CdZn3S4 (space group P-4m2)
functional: Stillinger-Weber (force field)
remark: without LO-TO splitting
maximum zone-center phonon frequency (no LO-TO splitting): 462 cm⁻¹

ZnGaAlSe3Te (space group P1)
functional: DFT-r2SCAN
remark: without LO-TO splitting
maximum zone-center phonon frequency (no LO-TO splitting): 356 cm⁻¹

Nb2SbAu9 (space group P-3m1)
functional: DFT-r2SCAN
remark: doubtful: a missing or small moment may come from starting with too little spin, or none; without LO-TO splitting
maximum zone-center phonon frequency (no LO-TO splitting): 176 cm⁻¹

Mg2Pb2SSe3 (space group P3m1)
functional: DFT-r2SCAN
remark: without LO-TO splitting
maximum zone-center phonon frequency (no LO-TO splitting): 332 cm⁻¹

Mg3Pb4S7 (space group R-3m), +2.25% uniaxial strain along [0001], other dimensions held
functional: DFT-PBEsol
remark: without LO-TO splitting
maximum zone-center phonon frequency (no LO-TO splitting): 319 cm⁻¹

RbCd4P2As (space group R-3m)
functional: DFT-PBEsol
remark: without LO-TO splitting
maximum zone-center phonon frequency (no LO-TO splitting): 270 cm⁻¹

SrLiZn (space group P4/nmm), at the lattice parameters of SrMgZn
functional: DFT-HSE06
remark: without LO-TO splitting
maximum zone-center phonon frequency (no LO-TO splitting): 265 cm⁻¹

ilmenite-type CaPbO3
functional: SevenNet-0 (machine-learned potential)
remark: without LO-TO splitting
maximum zone-center phonon frequency (no LO-TO splitting): 509 cm⁻¹

SrIrGe2 (space group R-3m), +2.25% biaxial strain in the (0001) plane
functional: DFT-PBEsol
remark: without LO-TO splitting
maximum zone-center phonon frequency (no LO-TO splitting): 183 cm⁻¹

CuAu-ordered CuAlSe2, [110] axis strained uniaxially by -0.8%
functional: PET-MAD-S 1.6+D3(BJ) (machine-learned potential)
remark: without LO-TO splitting
maximum zone-center phonon frequency (no LO-TO splitting): 389 cm⁻¹

Zr2CuAl2 (space group P4/mbm)
functional: EAM (force field)
remark: without LO-TO splitting
maximum zone-center phonon frequency (no LO-TO splitting): 322 cm⁻¹

HP-Bi2O3, under biaxial strain of -0.8% in the (0001) plane
functional: DFT-PBEsol
remark: without LO-TO splitting
maximum zone-center phonon frequency (no LO-TO splitting): 542 cm⁻¹

BSeCl (space group Amm2), [010] axis strained uniaxially by +2%
functional: PET-OMAD-S+D3(BJ) (machine-learned potential)
remark: doubtful: it relaxed to a cell whose proportions differ from the given one's by over 8%; without LO-TO splitting
maximum zone-center phonon frequency (no LO-TO splitting): 990 cm⁻¹

Ga2AlPSb2 (space group Imm2)
functional: DFT-HSE06
remark: without LO-TO splitting
maximum zone-center phonon frequency (no LO-TO splitting): 385 cm⁻¹

Ga4PNSb2 (space group Amm2)
functional: DFT-HSE06
remark: without LO-TO splitting
maximum zone-center phonon frequency (no LO-TO splitting): 484 cm⁻¹

ScMoV4 (space group F-43m)
functional: optB88-vdW
remark: without LO-TO splitting
maximum zone-center phonon frequency (no LO-TO splitting): 320 cm⁻¹

Mn2Ge (space group P63/mmc), shear strain of +4.5% between the [0001] and [11-20] directions
functional: MACE-MPA-0 (machine-learned potential)
remark: without LO-TO splitting
maximum zone-center phonon frequency (no LO-TO splitting): 250 cm⁻¹

BaGaSiF (space group P4/nmm), on the lattice of BaAlSiF
functional: PET-MAD-S 1.6 (machine-learned potential)
remark: without LO-TO splitting
maximum zone-center phonon frequency (no LO-TO splitting): 315 cm⁻¹

MgPd3Pt2 (space group P-3m1)
functional: DFT-HSE06
remark: without LO-TO splitting
maximum zone-center phonon frequency (no LO-TO splitting): 258 cm⁻¹

TiCu2Sn (space group I4/mmm)
functional: DFT-PBEsol
remark: without LO-TO splitting
maximum zone-center phonon frequency (no LO-TO splitting): 247 cm⁻¹

Al3N2As (space group P3m1), on the lattice of Al3N2P
functional: DFT-r2SCAN
remark: without LO-TO splitting
maximum zone-center phonon frequency (no LO-TO splitting): 791 cm⁻¹

Sc2CuIn (space group P4/mmm), at 1 gigapascals
functional: DFT-HSE06
remark: doubtful; without LO-TO splitting
maximum zone-center phonon frequency (no LO-TO splitting): 228 cm⁻¹

antifluorite Li2O, [001] axis strained uniaxially by +3%
functional: DFT-r2SCAN
remark: without LO-TO splitting
maximum zone-center phonon frequency (no LO-TO splitting): 547 cm⁻¹
experimental value: unstrained Li2O (antifluorite, Fm-3m): highest zone-centre phonon 520 cm⁻¹ (powder, Raman spectroscopy)

Nb4V2C3 (space group P31m)
functional: DFT-PBEsol
remark: without LO-TO splitting
maximum zone-center phonon frequency (no LO-TO splitting): 701 cm⁻¹